{"formula": "La2NbO5", "sg": "I4/m", "xc": "HSE", "theoretical largest Eg near the Fermi energy [eV]": 2.626, "theoretical energy separation between the highest filled and lowest empty states [eV]": 2.626}
{"formula": "SnTi2ZrS8", "sg": "P3m1", "xc": "LC-ωPBE", "theoretical largest Eg near the Fermi energy [eV]": 5.540, "theoretical energy separation between the highest filled and lowest empty states [eV]": 5.540}
{"formula": "BeSrSbH", "sg": "P3m1", "case": "neutral strontium vacancy, 72 atoms/cell", "xc": "GGA-PBEsol", "theoretical largest Eg near the Fermi energy [eV]": 1.415, "theoretical energy separation between the highest filled and lowest empty states [eV]": 0.000}
{"formula": "FeRbSe2", "sg": "C2/c", "xc": "GGA-PBEsol", "theoretical largest Eg near the Fermi energy [eV]": 0.338, "theoretical energy separation between the highest filled and lowest empty states [eV]": 0.338}
{"formula": "Pb2SeTe", "sg": "C2/m", "case": "neutral Se vacancy (site 1 of 2), 36-atom cell", "xc": "HSE", "theoretical largest Eg near the Fermi energy [eV]": 0.399, "theoretical energy separation between the highest filled and lowest empty states [eV]": 0.245, "observed": "undoped PbSe0.5Te0.5 (alloy, Fm-3m): band gap = 0.3 eV (300 K, optical gap)"}
{"formula": "Zn2Hg3MgS6", "sg": "Cm", "case": "substitutional antimony impurity at the zinc site (site 1 of 2), 1/6 substitution", "xc": "HSE", "theoretical largest Eg near the Fermi energy [eV]": 1.526, "theoretical energy separation between the highest filled and lowest empty states [eV]": 0.000}
{"formula": "Ag2BaSiSe2Te2", "sg": "C2", "case": "substitutional chlorine impurity at the selenium site, 1/8 substitution", "xc": "HSE", "theoretical largest Eg near the Fermi energy [eV]": 1.184, "theoretical energy separation between the highest filled and lowest empty states [eV]": 0.000}
{"formula": "Y2GeMoO8", "sg": "I-4", "case": "substitutional lanthanum impurity at the yttrium site (site 2 of 2), with 25% lanthanum", "xc": "r²SCAN+D3(BJ)", "theoretical largest Eg near the Fermi energy [eV]": 2.645, "theoretical energy separation between the highest filled and lowest empty states [eV]": 2.645}
{"formula": "CrRbC2O6", "sg": "R-3", "case": "neutral interstitial carbon, 40 atoms/cell", "xc": "GW (G0W0@r²SCAN)", "theoretical largest Eg near the Fermi energy [eV]": 4.626, "theoretical energy separation between the highest filled and lowest empty states [eV]": 4.626}
{"formula": "VCa5O6", "sg": "C2/m", "xc": "r²SCAN", "remark": "not the ground state", "theoretical largest Eg near the Fermi energy [eV]": 1.326, "theoretical energy separation between the highest filled and lowest empty states [eV]": 1.326}
{"formula": "InAlSe3", "sg": "Cc", "case": "Ge substituting for In, 1 in 6", "xc": "N12", "theoretical largest Eg near the Fermi energy [eV]": 0.647, "theoretical energy separation between the highest filled and lowest empty states [eV]": 0.000}
{"formula": "Zn5Hg2CdS8", "sg": "P3m1", "case": "substitutional selenium impurity at the sulfur site (site 5 of 8), 1/24 substitution", "xc": "HSE", "theoretical largest Eg near the Fermi energy [eV]": 1.425, "theoretical energy separation between the highest filled and lowest empty states [eV]": 1.425}
{"formula": "Pt2AgS4", "sg": "P2/m", "xc": "r²SCAN+rVV10", "theoretical largest Eg near the Fermi energy [eV]": 0.435, "theoretical energy separation between the highest filled and lowest empty states [eV]": 0.435}
{"formula": "Al2Ga3P2As3", "sg": "C2", "case": "substitutional germanium impurity at the gallium site (next to 2 As and 2 P), with 8.33% germanium", "xc": "LDA", "theoretical largest Eg near the Fermi energy [eV]": 1.092, "theoretical energy separation between the highest filled and lowest empty states [eV]": 0.000}
{"formula": "ZnGaInO4", "sg": "R3m", "case": "substitutional silver impurity at the indium site, 1/4 substitution", "xc": "HSE", "theoretical largest Eg near the Fermi energy [eV]": 1.750, "theoretical energy separation between the highest filled and lowest empty states [eV]": 1.750, "cell spin magnetic moment [μB]": 2, "largest atomic spin magnetic moment [μB]": 0.813, "observed": "undoped ZnGaInO4 (R-3m): band gap = 3.5 eV (single crystal)"}
{"formula": "HgCd5Se4Te2", "sg": "Cm", "case": "neutral selenium vacancy (site 1 of 4), 36 atoms/cell", "xc": "HSE", "theoretical largest Eg near the Fermi energy [eV]": 1.423, "theoretical energy separation between the highest filled and lowest empty states [eV]": 1.423}
{"formula": "Al4InAs2Sb3", "sg": "Cm", "case": "neutral antimony antisite on the arsenic site (site 2 of 2), 30 atoms/cell", "xc": "HISS", "theoretical largest Eg near the Fermi energy [eV]": 1.745, "theoretical energy separation between the highest filled and lowest empty states [eV]": 1.745}
{"formula": "Ga2In5P6As", "sg": "R3m", "xc": "HSE", "theoretical largest Eg near the Fermi energy [eV]": 0.954, "theoretical energy separation between the highest filled and lowest empty states [eV]": 0.954}
{"formula": "Tl5LaS4", "sg": "P-1", "case": "neutral oxygen interstitial defect, 30 atoms/cell", "xc": "AM05", "theoretical largest Eg near the Fermi energy [eV]": 1.008, "theoretical energy separation between the highest filled and lowest empty states [eV]": 1.008}
{"formula": "Fe2ScLaO6", "sg": "R3", "xc": "HSE", "theoretical largest Eg near the Fermi energy [eV]": 2.657, "theoretical energy separation between the highest filled and lowest empty states [eV]": 2.657, "largest atomic spin magnetic moment [μB]": 4.141}
{"formula": "Ag2SeO3", "sg": "P21/c", "case": "substitutional antimony impurity at the selenium site, 1/8 substitution", "xc": "r²SCAN+rVV10", "theoretical largest Eg near the Fermi energy [eV]": 1.523, "theoretical energy separation between the highest filled and lowest empty states [eV]": 0.620, "observed": "undoped Ag2SeO3 (P21/c): band gap = 3.72 eV (powder, diffuse reflectance)"}
{"formula": "Tl6SI4", "sg": "P4/mnc", "case": "substitutional chlorine impurity at the iodine site, 1/16 substitution", "xc": "HSE", "theoretical largest Eg near the Fermi energy [eV]": 2.255, "theoretical energy separation between the highest filled and lowest empty states [eV]": 2.255, "observed": "undoped Tl6SI4 (P4/mnc): band gap = 2.1 eV"}
{"formula": "NiCaRb2F6", "sg": "Fm-3m", "case": "substitutional copper impurity at the nickel site, 1/4 substitution", "xc": "HSE", "remark": "doubtful", "theoretical largest Eg near the Fermi energy [eV]": 4.114}
{"formula": "Hf2CuLaN4", "sg": "Cmcm", "case": "substitutional barium impurity at the lanthanum site, 1/6 substitution", "xc": "BLYP", "theoretical largest Eg near the Fermi energy [eV]": 0.335, "theoretical energy separation between the highest filled and lowest empty states [eV]": 0.000}
{"formula": "Ba2SiSe5", "sg": "Cm", "case": "neutral silicon vacancy, 32 atoms/cell", "xc": "DD-r²SCANH", "remark": "doubtful: the cell, or its vacuum, may be too small for this result", "theoretical largest Eg near the Fermi energy [eV]": 1.905, "theoretical energy separation between the highest filled and lowest empty states [eV]": 1.905}
{"formula": "rhombohedral Bi2Se3", "xc": "r²SCAN", "theoretical largest Eg near the Fermi energy [eV]": 0.624, "theoretical energy separation between the highest filled and lowest empty states [eV]": 0.624, "observed": "band gap = 0.3 eV (rhombohedral, single crystal)"}
{"formula": "ScRbF2Cl2", "sg": "P4/mmm", "case": "neutral rubidium vacancy, 24 atoms/cell", "xc": "rSCAN", "theoretical largest Eg near the Fermi energy [eV]": 4.733, "theoretical energy separation between the highest filled and lowest empty states [eV]": 0.000}
{"formula": "tetragonal MoSrO4", "case": "substitutional cadmium impurity at the strontium site, 1/4 substitution", "xc": "DD-r²SCANH", "theoretical largest Eg near the Fermi energy [eV]": 6.128, "theoretical energy separation between the highest filled and lowest empty states [eV]": 6.128}
{"formula": "US2O9", "sg": "P-1", "case": "N substituting for O (site 1 of 9), 1 in 18", "xc": "HSE", "remark": "doubtful", "theoretical largest Eg near the Fermi energy [eV]": 2.641}
{"formula": "MgP2", "sg": "P43212", "case": "Be substituting for Mg, 1 in 16", "xc": "HSE", "theoretical largest Eg near the Fermi energy [eV]": 2.059, "theoretical energy separation between the highest filled and lowest empty states [eV]": 2.059}
{"formula": "RbCsTe", "sg": "F-43m", "case": "neutral cesium vacancy, 24 atoms/cell", "xc": "GGA-PBEsol", "theoretical largest Eg near the Fermi energy [eV]": 1.932, "theoretical energy separation between the highest filled and lowest empty states [eV]": 0.000}
{"formula": "delafossite InCuO2", "case": "substitutional silicon impurity at the oxygen site, 1/26 substitution", "xc": "GW (G0W0@r²SCAN)", "theoretical largest Eg near the Fermi energy [eV]": 1.400, "theoretical energy separation between the highest filled and lowest empty states [eV]": 1.400}